DFT results

At the PBE level, ordered In1.5Al0.5O3 in Cm, No. 8 shows a density of 6.092 g/cm³, a mean distance to the nearest neighbour of 2.010 Å, a lattice constant a of 12.24 Å, a lattice constant b of 3.253 Å, a lattice constant c of 6.628 Å and a β of the conventional cell of 105.0 °.
At the PBE level, PbAg2ZrTe4 in Cmm2, No. 35 shows a density of 5.746 g/cm³, a mean distance to the nearest neighbour of 2.839 Å, a lattice constant a of 9.039 Å, a lattice constant b of 9.862 Å, a lattice constant c of 6.643 Å and a mean distance from the Pb site to its 10 nearest neighbours of 3.514 Å.
According to rVV10, ordered W0.5Mo0.5O3 in Pm, No. 6 (-3% isotropic strain within the (001) plane) has a longest distance from O to its first shell of neighbours of 1.931 Å and a strain normal to the (001) plane of 5.396 %.
At the PBE0@PBE level, ordered MoSe1.5Te0.5 in P3m1, No. 156 (+1% isotropic strain within the (0001) plane) shows a calculated smallest direct gap of 2.240 eV. When MoSe1.5Te0.5 (alloy, P63/mmc) is measured, the optical gap is 1.42 eV (1 layer, photoluminescence peak).
At the HSE06 level, hexagonal diamond silicon (uniaxial [0001] strain of +2.4%, laterally clamped) shows a calculated band gap of 1.12 eV. In the lab, unstrained Si (4-layer polytype, P63/mmc) shows a band gap of 1.2 eV (optical transmission).
At the SevenNet-0 (machine-learned potential) level, ordered PbS0.25Se0.25Te0.5 in C2/m, No. 12 shows a bulk modulus of 41 GPa.
According to r2SCAN, GaB3PSb2As in Pm has a mean distance from the B site to its 4 nearest neighbours of 2.204 Å.
According to MACE-MPA-0 (machine-learned potential), copper indium diselenide in R3m, No. 160 (-0.75% isotropic strain within the (10-10) plane) has an energy relative to the unstrained cell of 0.680 meV/atom and a mean in-plane stress, positive in tension of -0.580 GPa.
At the PBE+D3 level, CaHgBi in F-43m (on the lattice of CaAuBi) (remark: without LO-TO splitting) shows a highest zone-center phonon frequency of 181 cm⁻¹.
At the EAM (force field) level, AgCo in P-6m2, No. 187 shows a volume of 14.3 Å³ per atom.
At the PBEsol level, ordered Mg0.5Zn0.5O in Pmmn, No. 59 shows a lattice constant a of 3.008 Å, a lattice constant b of 4.241 Å, a lattice constant c of 5.987 Å, a density of 5.292 g/cm³, a mean distance to the nearest neighbour of 2.105 Å and a shortest distance from Zn to its first shell of neighbours of 2.120 Å.
According to PBEsol, PtNiGeSi in Pmn21, No. 31 (under uniaxial strain of +1.5% in the [010] direction) has a volume of 14.1 Å³ per atom.
According to PBE, Mn6RuPdN2 in P4/mmm, No. 123 (remark: doubtful) has a calculated band gap of 0.00 eV.
At the PBE level, HfSiC2 in P3m1 (remark: doubtful: it includes the strain energy of another functional's geometry) shows a formation energy of -0.10 eV per atom.
According to PET-MAD-S 1.6 (machine-learned potential), InGa3Al2Sb6 in Cm, No. 8 has a volume of 30.1 Å³ per atom.
According to PBEsol, Si3Ge2Sn in Imm2, No. 44 (remark: without LO-TO splitting) has a highest zone-center phonon frequency of 453 cm⁻¹.
At the MACE-MPA-0 (machine-learned potential) level, HgAlZr2O6 in Pmm2, No. 25 (pressurized to 5 GPa) shows a volume of 13.8 Å³ per atom.
According to PBE, Ba2Ti2Fe2As4O in I4/mmm, No. 139 (+3.6% isotropic strain within the (001) plane) (remark: doubtful) has a density of states within about 0.4 eV of the Fermi level of 0.760 states/eV per atom, an energy relative to the unstrained cell of 28.03 meV/atom and a mean in-plane stress, positive in tension of 6.124 GPa.
At the rev-vdW-DF2 level, MoTaS4 in P-6m2 shows a density of states within about 0.2 eV of the Fermi level of 0.394 states/eV per atom.
According to SevenNet-l3i5 (machine-learned potential), ordered PdNiGe0.5Si1.5 in Pm, No. 6 has a volume of 14.1 Å³ per atom.
According to r2SCAN, Ge2SiC in Cm has a calculated band gap of 0.00 eV.
At the PBEsol level, Y3GaAl4O12 in R3, No. 146 shows a density of 5.310 g/cm³, a mean distance to the nearest neighbour of 1.934 Å, a lattice constant a of 5.173 Å, a lattice constant c of 25.77 Å and a mean distance from the Y site to its 6 nearest neighbours of 2.335 Å.
According to revPBE, cubic LaFeO3 in Pm-3m (at 4 GPa) has a density of states within about 0.2 eV of the Fermi level of 0.459 states/eV per atom and a spin polarisation near the Fermi level of -54.03 %.
At the HSE06 level, titania in P3221, No. 154 shows a calculated band gap of 4.88 eV. Experimentally, TiO2 (phase not stated) has a band gap of 3.2 eV (bulk).
According to PBEsol, VTaNbC3 in C2/m, No. 12 (56% unlike-species pairs, C2/m ordering) has a formation energy of -0.58 eV per atom.
According to PBEsol, Ta4WMoC6 in P3m1 has a volume of 10.7 Å³ per atom.
According to PBE, Ba2PbSn3O9 in P4/mmm, No. 123 (pressurized to 10 GPa) has a volume of 13.5 Å³ per atom.
At the LDA level, Zn5S3Se2 in R3m (-1.5% biaxial strain in the (10-10) plane) shows an energy relative to the unstrained cell of 4.178 meV/atom and a mean in-plane stress, positive in tension of -2.111 GPa.
According to HSE06@PBE, ordered In0.5Al0.5P in P3m1, No. 156 (+1% (0001) biaxial strain, out-of-plane dimension fixed) has a calculated smallest direct gap of 1.945 eV. In experiments on In0.5Al0.5P (alloy, F-43m), the smallest direct gap is 2.69 eV (film, 5 K).
According to r2SCAN, Mo2Co in Fm-3m, No. 225 (remark: not the ground state; doubtful) has a largest spin moment on one atom of 1.242 μB.
According to RPBE, PbSn2SSe2 in P-3m1, No. 164 (remark: doubtful: the gap is so narrow that the bands may be crossed or inverted) has a calculated smallest direct gap of 0.108 eV.
According to HSE06@PBE, Li8HfO6 in R-3, No. 148 (pressurized to 9 GPa) has a calculated band gap of 7.49 eV.